Calculated properties

cubic InMg7 (space group Fm-3m, No. 225) | LDA | V/N: 22 Å3/atom
trigonal ordered Cd0.625Hg0.375S (space group P3m1, No. 156), -1% biaxial strain in the (0001) plane | HSE06 | V/N: 25 Å3/atom
cubic ordered Mg0.25Zn0.75Te (space group P-43m, No. 215), +1.5% biaxial strain in the (110) plane | PBEsol (remark: doubtful) | mean clamped-ion dielectric constant: 8.168 | n_avg (long-wavelength limit, mean over directions): 2.858
LiMoOsGa (space group F-43m) | PBEsol | E_f: -0.2 eV per atom
cubic ordered Cs0.5K0.5Br (space group Fm-3m, No. 225) | PBEsol (remark: without LO-TO splitting) | highest Γ-point phonon frequency: 80 cm^-1
VP (space group I41md) | HSE06 (remark: without LO-TO splitting) | highest Γ-point phonon frequency: 427 cm^-1
B4AlSb3As2 (space group Imm2), +1.5% uniaxial strain along [001] | PET-MAD-S 1.6 (machine-learned potential) (remark: without LO-TO splitting) | highest Γ-point phonon frequency: 628 cm^-1
tetragonal In2NbRh3 (space group P4/mmm, No. 123) | PBEsol | V/N: 16 Å3/atom
tetragonal Cl2FRb (space group P4/mmm, No. 123), +0.5% uniaxial strain along [100] | r2SCAN | strain energy: 0.053 meV per atom | tension-positive uniaxial stress: 0.125 GPa
hexagonal AgBiCd (space group P63mc, No. 186) | PBEsol | V/N: 25 Å3/atom
A15 V3Au (space group Pm-3n) | PET-OMat-S (machine-learned potential) | V/N: 14 Å3/atom; vs experiment: V3Au (Pm-3m): volume = 15.57 Å³/atom (diffraction)
trigonal SSe3SnW (space group P3m1, No. 156) | rev-vdW-DF2 | density of states N(E) averaged over approximately EF ± 0.2 eV: 0.267 states/eV per atom
rhombohedral CMgZr2 (space group R-3m, No. 166) | r2SCAN+SOC | V/N: 19 Å3/atom
2H-tungsten diselenide (space group P63/mmc, No. 194), +1.5% shear strain between [11-20] and [0001] | PET-OMat-S+D3(BJ) (machine-learned potential) | orientation-averaged phonon thermal conductivity at 300 K: 33.56 W m⁻¹ K⁻¹ | lattice thermal conductivity perpendicular to the c axis at 300 K: 49.26 W m⁻¹ K⁻¹ | c-axis κ_lat at 300 K: 2.156 W m⁻¹ K⁻¹ | Tr(κL)/3 at 300 K with zero isotopic mass variance: 36.46 W m⁻¹ K⁻¹; vs experiment: unstrained WSe2 (P63/mmc): thermal conductivity = 2.45 W/(m K) (along c, 295 K, time-domain thermoreflectance), thermal conductivity = 40 W/(m K) (in the basal plane, 295 K, time-domain thermoreflectance), thermal conductivity = 2.2 W/(m K) (along c, 295 K, time-domain thermoreflectance)
PbSiGe6 (space group I-4), +3% biaxial strain in the (001) plane | r2SCAN | lattice parameter along the a axis: 5.971 Å | lattice constant c: 11.32 Å | density: 5.522 g/cm3 | average nearest-neighbor distance ⟨dNN⟩: 2.506 Å | shortest bond length from Pb to its first coordination sphere: 2.706 Å | longest Pb–neighbour distance in the first coordination sphere: 2.706 Å
tetragonal platinum(II) sulfide (PtS) (space group P42/m, No. 84), +1.5% biaxial strain in the (001) plane | LDA | V/N: 17 Å3/atom; vs experiment: unstrained PtS (P42/mmc): volume = 18.36 Å³/atom (diffraction)
monoclinic Bi2InS3Sc6 (space group C2/m, No. 12), on the lattice of Sc6InGa2S3 | PBEsol | minimum optical phonon frequency ω_min at the Γ point (imaginary modes negative): 53.48 cm^-1
Hf3Au6Zn2Ga (space group Immm) | PBEsol | bulk modulus: 156 GPa
Ga5As4Sb (space group I-4m2) | HSE06 (remark: without LO-TO splitting) | highest Γ-point phonon frequency: 275 cm^-1
tetragonal CuHf2Sb3 (space group P-4m2, No. 115) | rSCAN | density of states N(E) averaged over approximately EF ± 0.2 eV: 0.484 states/eV per atom
zinc metagermanate ilmenite, +2.4% biaxial strain in the (0001) plane, other dimensions held | PBEsol | theoretical direct gap Eg,dir: 2.110 eV
monoclinic MoN3W2 (space group Cm, No. 8) | r2SCAN+D3(BJ) | V/N: 10 Å3/atom
tetragonal BaCuInSi2 (space group I-4m2, No. 119) | PBEsol (remark: without LO-TO splitting) | highest Γ-point phonon frequency: 384 cm^-1
tetragonal Cd3Se4Sn (space group I-42m, No. 121) | r2SCAN (remark: without LO-TO splitting) | highest Γ-point phonon frequency: 174 cm^-1